DFT results

We ran PET-OMat-S (machine-learned potential) on the (110) surface plane of CsCl-type CsI (thickness t = 12.7 Å) and found that its surface energy is 0.09 J/m².

Experimentally, S1 Se1 W1 (P3m1) has an optical gap of 1.89 eV (film, 1 layer, 4 K, reflectance contrast and photoluminescence). We ran HSE06@PBE on a two-dimensional structure of trigonal S1 Se1 W1 in #164 (1L) and found that its calculated band gap is 2.28 eV.

We ran GGA-PBEsol on cubic Ba1 Ga1 O6 Sr1 V1 in #216 (remark: doubtful: the cell and its end members may not have kept one structure) and found that its energy of mixing from Ba2GaVO6 and Sr2GaVO6 in the Fm-3m structure is 8.766 meV/atom.

We ran revTPSS on the V_N^0 defect (next to 3 Ge) in rhombohedral Ge3 N8 Zr3 in #146 (supercell size: 28 atoms, reference: pure elements) (remark: doubtful: it includes the strain energy of another functional's geometry) and found that its defect formation energy is 1.93 eV.